First-principles data

In experiments on SiO2 (P3121) at ambient pressure, the volume is 12.58 Å³/atom (diffraction). HSE06 predicts that SiO2 (Ama2, no. 40) (external pressure of 16 GPa) has a volume of 11.2 Å³/atom. Measurements on AuCu3 (Pm-3m) find a volume of 13.08 Å³/atom (diffraction). rev-vdW-DF2 predicts that auricupride (AuCu3) has a volume of 13.2 Å³/atom. AM05 predicts that InGa5AsSb5 (P3m1, no. 156) (uniaxial [0001] strain of +1.2%) has a volume of 28.9 Å³/atom. PET-MAD-S 1.6 (machine-learned potential) predicts that Ag3SnF7 (R3m, no. 160) has a volume of 14.0 Å³/atom. Stillinger-Weber (force field) predicts that Hg4Se2STe (I-42m, no. 121) has a volume of 28.6 Å³/atom. Experiment gives Bi2Se3O10 (C2/c) a volume of 14.59 Å³/atom (173 K, diffraction). MACE-MPA-0 (machine-learned potential) predicts that Bi2Se3O10 (C2/c) has a volume of 16.1 Å³/atom. r2SCAN+rVV10 gives Co2PtAl3 (Cmmm, no. 65) a volume of 12.3 Å³/atom. r2SCAN+rVV10 gives SnPtS3Te (P3m1) a volume of 23.0 Å³/atom. HSE06 gives FeCo3Si2 (C2/m, no. 12) (external pressure of 5 GPa) (remark: doubtful) a volume of 10.7 Å³/atom. PBEsol predicts that Nb4W2Si3Ge (Amm2, no. 38) has a volume of 15.3 Å³/atom. HSE06 predicts that MgCd4S4Te (R3m, no. 160) has a volume of 26.7 Å³/atom. r2SCAN gives Ru2PdNiSiGe3 (Cm) a volume of 14.4 Å³/atom. In experiments on WB (I41/amd), the volume is 10.27 Å³/atom (diffraction). AM05 predicts that tetragonal WB has a volume of 10.2 Å³/atom. r2SCAN gives UPt2In (I4/mmm) (+1% biaxial strain in the (001) plane) (remark: doubtful) a volume of 20.2 Å³/atom. r2SCAN predicts that V5Al (C2/m, no. 12) has a volume of 13.6 Å³/atom. PET-OMat-S (machine-learned potential) gives LuTaSe4 (P2/c, no. 13) a volume of 24.8 Å³/atom. r2SCAN+rVV10 gives B2PAs (I-42d, no. 122) (uniaxial [001] strain of +0.8%) a volume of 12.6 Å³/atom. HSE06 predicts that NaLiWO4 (I-4, no. 82) has a volume of 16.4 Å³/atom. HSE06+D3(BJ) gives C2H6Br5SeTa (Cmc21) (at 2 GPa) a volume of 17.1 Å³/atom. vdW-DF predicts that RbCoBiCl6 (P312) (no spin) (remark: doubtful: it relaxed to a cell whose proportions differ from the given one's by over 8%) has a volume of 31.4 Å³/atom. MACE-MPA-0 (machine-learned potential) gives LaNi4Al2 (I4/mmm, no. 139) a volume of 14.7 Å³/atom. SevenNet-0 (machine-learned potential) gives HfVO4 (I-4m2, no. 119) a volume of 12.8 Å³/atom. In the lab, Ti2Sn (P63/mmc) shows a volume of 17.81 Å³/atom (diffraction). HSE06 gives Ti2Sn (P63/mmc, no. 194) a volume of 17.9 Å³/atom. r2SCAN predicts that NiAs-type BeTe has a volume of 19.4 Å³/atom.